Simulation summary

Compound; Space group; System; observed; Method; Remark; Highest zone-center phonon frequency [cm-1]
KORb5STe; P4mm; -; -; r2SCAN meta-GGA; without LO-TO splitting; 312
Mg3Ni2Rh; P4/mmm; -; -; DFT (PBEsol); without LO-TO splitting; 330
CsRb2KH4; P4/mmm; -1.5% biaxial strain in the (001) plane; -; r2SCAN meta-GGA; without LO-TO splitting; 680
As2AuIn3Te2; P-4m2; under +2.25% shear between [110] and [001]; -; PET-OMat-S (machine-learned potential); without LO-TO splitting; 197
CaLaPdZn2; Imm2; +2.4% (100) biaxial strain; -; r2SCAN meta-GGA; without LO-TO splitting; 206
Tl2HgSiSe4; I-42m; +2.4% shear strain between [110] and [001]; -; SevenNet-0 (machine-learned potential); without LO-TO splitting; 350
ZrTiPt2Si2; P-4m2; -4.5% biaxial strain in the (001) plane; -; PET-OMAD-S (machine-learned potential); without LO-TO splitting; 376
ordered CdS0.5Se0.5; I41/amd; +1.5% equibiaxial strain in (001), other strain components zero; -; CHGNet 0.3.0 (machine-learned potential); without LO-TO splitting; 142
Al2BP3; P3m1; at 1.5 GPa; -; DFT (PBEsol); without LO-TO splitting; 712
AlB2LuO6; R-3; -; -; DFT (PBEsol); without LO-TO splitting; 1246
ISeY; Pmmn; -3% equibiaxial strain in (001), other strain components zero; -; rVV10; without LO-TO splitting; 232
TaAuCuZn; F-43m; -; -; HSEsol; without LO-TO splitting; 166
ordered Ga0.5Al0.5Sb; R3m; -; -; PET-OMAD-S (machine-learned potential); without LO-TO splitting; 315
AlAuMgPt; F-43m; -; -; DFT (PBEsol); without LO-TO splitting; 295
BGaP2; P-4m2; -; -; PET-OMat-S (machine-learned potential); without LO-TO splitting; 661
wurtzite InAs; P63mc; +2% uniaxial strain along [11-20]; InAs (P63mc): highest zone-centre phonon = 217.2 cm⁻¹ (nanostructure, 78 K, Raman scattering); PET-MAD-S 1.6 (machine-learned potential); without LO-TO splitting; 207
CdZn4Se2Te3; R3m; -; -; HSE06 hybrid DFT; without LO-TO splitting; 228
CrIr3; Pm-3m; +1.5% equibiaxial strain in (110), other strain components zero; -; PET-OMat-S (machine-learned potential); without LO-TO splitting; 168
RuZn2Zr; P4/mmm; -; -; DFT (PBEsol); without LO-TO splitting; 246
Al2LuN3; Imm2; -; -; r2SCAN meta-GGA; without LO-TO splitting; 702
Ag2O4SiZn; Pc; -3% (001) biaxial strain; -; r2SCAN meta-GGA; without LO-TO splitting; 945
RhSeY; F-43m; -; -; DFT (PBEsol); without LO-TO splitting; 194
AlBaPdSi2; I4mm; -; -; HSE06 hybrid DFT; without LO-TO splitting; 309
B2NP; Pmc21; -; -; GFN1-xTB (tight binding); without LO-TO splitting; 922
AuRhS2; R-3m; -; -; r2SCAN meta-GGA; without LO-TO splitting; 440
Cu2V; Cmcm; -; -; DFT (PBEsol); without LO-TO splitting; 276
TiTa2W3; P4/mmm; -; -; DFT (PBEsol); without LO-TO splitting; 275
Sr3ZnO4; Cmmm; -; -; DFT (PBEsol); without LO-TO splitting; 486
InGaAl2N4; I-4; -1.5% biaxial strain in the (001) plane; -; r2SCAN meta-GGA; without LO-TO splitting; 735
F6Ra2Zn; P-3m1; -; -; r2SCAN meta-GGA; without LO-TO splitting; 433
BaTe; Pm-3m; -; -; DFT (PBEsol); without LO-TO splitting; 72
BeSeTe4Zn4; Imm2; -; -; r2SCAN meta-GGA; without LO-TO splitting; 463